Measurements on HCl (Cmc21) at ambient pressure find a volume of 19.77 Å³/atom (diffraction). According to DFT-LDA, HCl (hydrogen chloride) in No. 225 (pressure: 1.5 GPa) has an atomic volume of 10 Å3/atom.
According to HSE, Hf2NbSi2Ge in Cmmm (on the lattice of Hf2VSi2Ge) (remark: doubtful) has a DOS near EF (about ±0.2 eV) of 0.407 states/eV per atom.
At the GGA-PBEsol level, Pd5Cu3 in No. 107 shows a DOS near EF (about ±0.2 eV) of 1.018 states/eV per atom, an isotropic shear modulus μ (Hill approximation) of 60.82 GPa, a Young's modulus (Voigt–Reuss–Hill average) of 164.9 GPa, an elastic constant C11 of 237.2 GPa, an elastic constant C12 of 174.3 GPa and an elastic constant C13 of 167.9 GPa.
At the DFT-LDA level, Pd4AgAu2 in C2 (C2 order) shows a DOS near EF (about ±0.4 eV) of 1.096 states/eV per atom.